Simulation summary

SiGe (R-3m), +3% biaxial strain in the (10-10) plane, other dimensions held
functional: hybrid DFT (HSE06)
remark: doubtful: the step to a band edge, which was taken from another method's bands, may not hold here
calculated electronic band gap: 0.63 eV
experiment: Si0.5Ge0.5 (alloy, amorphous): optical gap = 1.43 eV (film, hydrogenated a-Si,Ge:H, about 50 at.% Ge, magnetron sputtered, Tauc plot)

SnSSe (P6_3mc)
functional: PET-OMat-S+D3(BJ) (machine-learned potential)
atomic volume: 24.2 Å³ per atom

Cd2ZnTe3 (Imm2), +1.5% strain along [001], no Poisson relaxation
functional: DFT-PBEsol
calculated direct band gap: 0.695 eV

HfSiO4 (I-4m2)
functional: DFT-PBEsol
lowest zone-center optical phonon frequency (negative if imaginary): 162.0 cm⁻¹

ordered Ag3P0.5As0.5 (P-6m2)
functional: PET-OMAD-S (machine-learned potential)
C11: 104.4 GPa
C12: 114.9 GPa
C13: 63.46 GPa
C33: 164.9 GPa
C44: 8.09 GPa

BST50 (BaSrTi2O6) (I4mm), (001)-plane biaxial strain: -1.2%
functional: rigid-ion Morse (force field)
remark: doubtful
energy relative to the unstrained structure: 2.659 meV/atom
mean in-plane stress (negative in compression): -2.907 GPa

Sr2MnCoO6 (P4/mmm)
functional: MACE-MPA-0 (machine-learned potential)
isotropic shear modulus μ (Hill approximation): 57.77 GPa
VRH Young's modulus: 148.8 GPa
C11: 177.2 GPa
C12: 84.42 GPa
C13: 93.44 GPa
C33: 157.2 GPa

BaAlGaO3Br2 (P-62c)
functional: SevenNet-0 (machine-learned potential)
lowest zone-center optical phonon frequency (negative if imaginary): -98.49 cm⁻¹

WReS4, two-dimensional structure, +1% in-plane biaxial strain
functional: DFT (LDA)
electron work function: 4.54 eV

KLaSn2O6 (P4/mmm), +1% uniaxial strain parallel to [001]
functional: PBE+D3(BJ)
calculated direct band gap: 1.964 eV

Heusler TiCo2Sn (Fm-3m)
functional: DFT-PBE
remark: doubtful
mean density of states in a window of roughly ±0.2 eV centred on EF: 0.289 states/eV per atom
spin polarisation in the vicinity of the Fermi level: 83.81 %

ZnHfO3 (R3c)
functional: DFT-PBEsol
Debye temperature (elastic): 452.3 K

Au8O3S (P-42m)
functional: r2SCAN+rVV10
calculated direct band gap: 0.729 eV

IrCu2Al (R3m)
functional: r2SCAN+rVV10
mean density of states in a window of roughly ±0.2 eV centred on EF: 0.429 states/eV per atom

NbRu2Ag (Fm-3m)
functional: DFT-PBE
ΔHf: 0.19 eV atom⁻¹

ordered In0.25Ga0.75P (R3m), (0001)-plane biaxial strain: -1.5%
functional: DFT-PBEsol
lowest zone-center optical phonon frequency (negative if imaginary): 50.84 cm⁻¹

YAgOS (I-4m2)
functional: DFT (r2SCAN)
calculated direct band gap: 1.696 eV

ordered Hf0.75Zr0.25N (Cmmm), (001)-plane biaxial strain: +2%
functional: DFT-PBE
atomic volume: 12.1 Å³ per atom

H2CdTiO4 (Pm)
functional: DFT-PBEsol
ρ_calc: 5.001 g/cc
mean nearest-neighbour (NN) spacing: 1.418 Å
unit-cell edge length a: 4.627 Å
b lattice parameter: 3.079 Å
lattice constant c: 5.274 Å
conventional unit-cell parameter β: 91.09 degrees

beta-Sn (I41/amd)
functional: DFT-PBEsol
atomic volume: 26.9 Å³ per atom
experiment: volume = 27.05 Å³/atom (diffraction)

ScGa2Al2N5 (Cm)
functional: hybrid DFT (HSE06)
calculated electronic band gap: 3.39 eV

MoSn2S6 (C2/m)
functional: rev-vdW-DF2
mean density of states in a window of roughly ±0.2 eV centred on EF: 0.455 states/eV per atom
spin polarisation in the vicinity of the Fermi level: 40.85 %
largest local magnetic moment (spin contribution): 0.515 μB

cubic CsPbBr3 (Pm-3m)
functional: PBE+D3(BJ)
atomic volume: 42.2 Å³ per atom
experiment: volume = 40.45 Å³/atom (diffraction)

antimony arsenide (SbAs) (R3m)
functional: DFT (r2SCAN)
atomic volume: 26.5 Å³ per atom
experiment: SbAs (R-3m): volume = 25.35 Å³/atom (diffraction)

Sc4AsN3 (Cm)
functional: DFT (LDA)
Debye temperature (elastic): 381.0 K

Mg2Cd4ZnSe7 (R3m), +3% uniaxial strain parallel to [0001]
functional: PET-OMAD-S (machine-learned potential)
energy relative to the unstrained structure: 4.553 meV/atom
axial stress under uniaxial loading (tensile positive): 1.885 GPa

Au2Cu2SnSb (I4mm)
functional: PET-OMat-S (machine-learned potential)
lowest zone-center optical phonon frequency (negative if imaginary): 26.72 cm⁻¹

Heusler LiAg2Sn
functional: DFT-PBEsol
lowest zone-center optical phonon frequency (negative if imaginary): 88.48 cm⁻¹

potassium tetrafluorogallate (KGaF4) (I-4m2)
functional: revPBE
directional harmonic mean hole mass ⟨1/mh*⟩⁻¹: 4.475 m₀

HfWAlC (P-6m2), at a pressure of 8 GPa
functional: DFT-PBE
mean density of states in a window of roughly ±0.2 eV centred on EF: 0.535 states/eV per atom

gallium phosphide (GaP) (P6_3/mmc), at a pressure of 1.5 GPa
functional: GFN1-xTB (tight binding)
isotropic shear modulus μ (Hill approximation): 15.84 GPa
VRH Young's modulus: 41.99 GPa
C11: 169.1 GPa
C12: 96.93 GPa
C13: 5.89 GPa
C33: 17.36 GPa
experiment: GaP (F-43m) at ambient pressure: shear modulus = 56 GPa (polycrystal, 298 K), Young's modulus = 142 GPa

Li2AgCl3 (Immm)
functional: DFT-PBEsol
unit-cell edge length a: 3.672 Å
b lattice parameter: 5.237 Å
lattice constant c: 11.19 Å
ρ_calc: 3.521 g/cc
mean nearest-neighbour (NN) spacing: 2.543 Å
distance from lithium to the closest atom in its first coordination shell: 2.505 Å